DFT results

According to DFT (r2SCAN), a neutral Pd vacancy in PdCu$_4$ (space group P4$_2$/m) has a change of the net moment by a vacancy of 0.00 μB.
According to DFT (r2SCAN), the (110) surface of Cu2MgSnTe4 (space group I-42m) (remark: may be polar) has a surface energy of 0.41 J/m2.
At the DFT (r2SCAN) level, Cd$_{24}$Zn$_7$MnO$_{32}$ (space group Cm) shows a net moment of 0.00 μB/atom.
According to the study of a defect (r2SCAN+rVV10, against HSE06's band edges), Te-site As in In$_2$TeSe$_4$ (space group I4/m) has a defect's formation energy in mid-gap, under the growth that favours it of 1.09 eV.
According to hybrid DFT (HSE06), Zn2SnO4 (space group P4322) has a computed least direct gap of 3.26 eV and a computed band gap with spin-orbit coupling of 3.26 eV.
According to r2SCAN+U+rVV10, perovskite TlCrO$_3$ has a largest atomic moment of 2.40 μB, a magnetisation of 0.00 T and a lead of parallel spins over the best other order of -23 meV per magnetic atom. In the lab, it shows an ordered moment of 2.46 μB (for Cr, 1.5 K, neutron powder diffraction).
At the DFT (r2SCAN) level, Ti$_2$IrAl$_3$ (space group P6$_3$/mmc) shows a largest atomic moment of 0.91 μB, a magnetisation of 0.29 T, a size of the spin polarisation at Fermi level of 30 % and a lead of parallel spins over the best other order of 24 meV per magnetic atom.
According to r2SCAN+rVV10, without spin-orbit coupling, over all directions, chalcopyrite silver aluminum sulfide (space group I$\bar{4}$2d) has a mean electron mass of 0.25 m_e.
At the r2SCANh level, Mg$_{18}$Zn$_{18}$TeSe$_{17}$S$_{18}$ (space group P3m1) shows a computed band gap of 3.05 eV.
At the r2SCAN+rVV10 level, Zn$_2$GeSiN$_4$ (space group P2$_1$) shows an energy of formation of -0.70 eV/atom.
According to DFT (r2SCAN), the (3 3 1) facet of ScW$_7$Mo$_{24}$ (space group Fm$\bar{3}$m) has a surface energy of 3.27 J/m2.
At the PBEsol against the same mixture relaxed again level, In$_6$WO$_{12}$ (space group R$\bar{3}$) (compare: mixture) shows an energy in PBEsol above the mixture of its competing phases of 8 meV per atom.
According to hybrid DFT (HSE06), CuHgInTe$_3$ (space group C222$_1$) has a computed least direct gap of 0.65 eV.
At the DFT (r2SCAN) level, Ga2AsSe (space group P4/mmm) shows a volume of 19.5 Å³/atom.
According to DFT (r2SCAN), Ti$_2$VC$_3$ (space group Pnma) has a net moment of 0.00 μB/atom.
At the DFT (r2SCAN) level, the (0 2 1) facet of Y$_5$Co$_2$Te$_2$ (space group Cmcm) shows a work function of 2.80 eV.
According to DFT (r2SCAN), a neutral N vacancy in TiTaN (space group P4/nmm) (N-rich) has a defect formation energy of 3.70 eV.
At the r2SCAN+rVV10 level, La3Si2O (space group P-1) shows a net moment of 0.07 μB/atom.
At the DFT (r2SCAN) level, Ta$_2$MoBe$_2$ (space group P4/mbm) shows an energy of formation of -0.27 eV/atom.
According to DFT (r2SCAN), Er$_2$Cu$_{11}$Ga$_6$ (space group R$\bar{3}$m) (remark: 4f moments left out) has a net moment of 0.00 μB/atom.
At the DFT (r2SCAN) level, CaMgB2O5 (space group P21/c) shows a bulk modulus of 111 GPa.
At the DFT (r2SCAN) level, the (1 0 2) facet of HoRh$_4$Si$_2$ (space group Pnma) shows a work function of 3.79 eV.
According to hybrid DFT (HSE06), BaSr$_3$Ti$_4$O$_{12}$ (space group P4/mmm) has a computed band gap with spin-orbit coupling of 3.28 eV. In the lab, Ba0.25Sr0.75TiO3 (alloy, Pm-3m) shows a band gap of 3.4 eV (film, UV-vis spectrophotometry).
According to DFT (r2SCAN), Y$_2$In (space group P6$_3$/mmc) (remark: the magnetic order is undecided) has a largest atomic moment of 0.34 μB, a magnetisation of 0.00 T, a size of the spin polarisation at Fermi level of 0.00 % and a lead of parallel spins over the best other order of -2 meV per magnetic atom.